First-principles data

## Pb₂CdI₆ (#162), at a pressure of 1.5 GPa
CHGNet 0.3.0+D3(BJ) (machine-learned potential) results
remark: doubtful: it relaxed to a cell whose proportions differ from the given one's by over 8%
lowest q = 0 optical phonon frequency ν_opt (minus sign if imaginary): 15.58 1/cm

## MgCd5S6 (Cm), -1.2% biaxial strain in the (010) plane
WC results
energy relative to the unstrained structure: 1.890 meV/atom
average of the two in-plane principal stresses (tension taken as positive): -1.019 GPa

## Ge₂AlTaO₆ (#25)
TASK results
remark: doubtful
directionally averaged hole effective mass (harmonic mean): 0.740 m_e

## corundum-type Mn₂O₃ (#167)
DFT-HSE06 results
remark: doubtful: the run may have ended in a false, metastable or unconverged electronic or spin state
lowest q = 0 optical phonon frequency ν_opt (minus sign if imaginary): -2663 1/cm

## NiAu₂CuSn₂ (#71)
OFR2 results
DOS near EF (about ±0.2 eV): 0.441 states/eV per atom

## MgLa2HfO6 (R-3)
PET-OMAD-S+D3(BJ) (machine-learned potential) results
K0: 141 GPa

## Ga₂TeSe (#160)
r2SCAN+rVV10 results
remark: doubtful
me*: 0.14 m_e

## ZrV₅N₆ (#164), at the lattice parameters of ZrTi₅N₆
PBEsol+DMFT results
calculated Eg: 0.0 eV

## Co₂Zn₂Ge (#164)
PBEsol+DMFT results
maximum PM-phase persistent d-shell moment: 0.162 μB
maximum equal-time d-shell moment: 1.352 μB
ratio of the quasiparticle effective mass to the band mass: 1.369

## Ga2Se2Te (I41md), +3% biaxial strain in the (100) plane
DFT-PBEsol results
energy relative to the unstrained structure: 7.905 meV/atom
average of the two in-plane principal stresses (tension taken as positive): 1.443 GPa

## ZrSnO₄ (#109)
evGW0@r2SCAN results
calculated Eg: 4.4 eV

## Li₄NF (#166)
DFT-PBEsol results
remark: without LO-TO splitting
maximum zone-center phonon frequency (no LO-TO splitting): 642 1/cm

## HfTiZrSn (P4mm)
DFT-HSE06 results
remark: without LO-TO splitting
maximum zone-center phonon frequency (no LO-TO splitting): 218 1/cm

## hexagonal Ga₂S₃, +1% biaxial strain parallel to (112̄0)
DFT-PBEsol results
remark: doubtful
mean nearest-neighbour (NN) spacing: 2.252 Å
minimum distance from Ga to its nearest neighbors: 2.206 Å
distance from Ga to its farthest first-shell neighbor: 2.337 Å

## Mg₂Zn₂S₃Se (#156), +1% [112̄0] uniaxial strain
DFT-r2SCAN results
average strain perpendicular to the loading direction: -0.320 %

## Pt₂Fe₇ (#162)
DFT-r2SCAN results
remark: doubtful: the cells may be in different spin or electronic states, so their differences needn't come from the stated change
V/N: 13 Å³/atom

## K2GaO2F (P-3m1)
DFT-r2SCAN results
remark: doubtful
directionally averaged hole effective mass (harmonic mean): 2.382 m_e

## Sc₃InN₄ (#139)
DFT-PBEsol results
V/N: 12 Å³/atom

## Ni₃PdAg (#15)
DFT-PBEsol results
remark: doubtful: it relaxed to a cell whose proportions differ from the given one's by over 8%
magnetic moment per atom: 0.4 μB per atom

## Na₂ScGaS₄ (#82)
MS-PBEl results
remark: doubtful
directionally averaged hole effective mass (harmonic mean): 3.613 m_e

## Rb₂YScS₄ (#10)
DFT-HSE06 results
ΔEf: -2.0 eV atom⁻¹

## Pt₄Ni₆LiAu (#139), at the lattice parameters of Pt₄Pd₆LiAu
AM05 results
magnetic moment per atom: 0.4 μB per atom

## AgZnIn2 (Amm2)
DFT-PBEsol results
K0: 63 GPa

## AgGaSe₂ (#115), +0.8% [110] uniaxial strain
PET-OMat-S (machine-learned potential) results
V/N: 26 Å³/atom
observed: unstrained AgGaSe2 (I-42d): volume 24.42 Å³/atom (diffraction)